{"compound": "Ga4Al3P7", "space_group": "R3m, #160", "method": "LDA", "mean electron effective mass [m_e]": 0.37}
{"compound": "Ni4GeSi3", "space_group": "Pm", "system": "-1% uniaxial strain along [010]", "method": "SevenNet-0 (machine-learned potential)", "volume [Å³/atom]": 12.5}
{"compound": "Mo2SeS3", "system": "sheet", "method": "GFN1-xTB (tight binding)", "theoretical band gap [eV]": 1.26}
{"compound": "LaYO3", "space_group": "P-3m1, #164", "system": "+3.6% (0001) biaxial strain", "method": "MACE-MPA-0 (machine-learned potential)", "energy relative to the unstrained cell [meV/atom]": 24.62, "mean in-plane stress, positive in tension [GPa]": 6.590}
{"compound": "VFe", "space_group": "Pm-3m, #221", "system": "-0.5% (001) biaxial strain", "method": "revPBE", "volume [Å³/atom]": 12.3, "lab value": "unstrained VFe (Pm-3m): volume = 12.32 Å³/atom (diffraction)"}
{"compound": "Sn2PtS5Se", "space_group": "P3m1, #156", "system": "uniaxial [0001] strain of -0.5%", "method": "LDA", "mean electron effective mass [m_e]": 0.35}
{"compound": "In2PSb", "space_group": "P3m1", "method": "PET-OMAD-S (machine-learned potential)", "lowest optical phonon at the zone centre (negative if imaginary) [cm⁻¹]": 22.93}
{"compound": "K4PbTe3", "space_group": "I4/mcm, #140", "method": "r2SCAN", "volume [Å³/atom]": 36.8}
{"compound": "ordered Ge0.5Si0.5O2", "space_group": "C2, #5", "system": "+1.5% (001) biaxial strain", "method": "PBEsol", "mean electron effective mass [m_e]": 0.65}
{"compound": "YInAlN3", "space_group": "P21, #4", "method": "PBEsol", "volume [Å³/atom]": 14.1}
{"compound": "Mn2Ni", "space_group": "I4/mmm, #139", "method": "MEAM (force field)", "remark": "not the ground state", "elastic constant C44 [GPa]": 61.60, "Poisson's ratio (Hill average)": 0.345, "longitudinal speed of sound in a polycrystal [km/s]": 5.276, "transverse speed of sound in a polycrystal [km/s]": 2.566, "elastic Debye temperature [K]": 375.0}
{"compound": "ordered Hg0.2Zn0.8S", "space_group": "R3m, #160", "system": "shear strain of +3.6% between the [0001] and [11-20] directions", "method": "PBE", "hole mass (harmonic mean over directions) [m_e]": 0.458, "energy relative to the unstrained cell [meV/atom]": 1.903, "shear stress [GPa]": 0.784}